| crystal | symmetry | system | theory | result | observed |
|---|---|---|---|---|---|
| silver copper sulfide | Pnma, orthorhombic | uniaxial strain ε = +1.5% along [010] | WC | calculated band gap 0.70 eV | unstrained AgCuS (room-temperature orthorhombic (beta), Cmc21): band gap 1.25 eV (powder, 300 K, diffuse reflectance) |
| antimony tritelluride | - | 2D form | DFT (r2SCAN) | E$_{vac}$ − E$_{CBM}$ 4.27 eV | - |
| Li$_{4}$GaBSb$_{2}$ | R$\bar{3}$m, rhombohedral | pressure: 6 GPa | DFT (PBE) | mean atomic volume 15.2 A^3/atom | - |
| ordered WSe$_{0.5}$Te$_{1.5}$ | P3m1, trigonal | - | optB88-vdW | E$_{form}$ -0.10 eV/atom | - |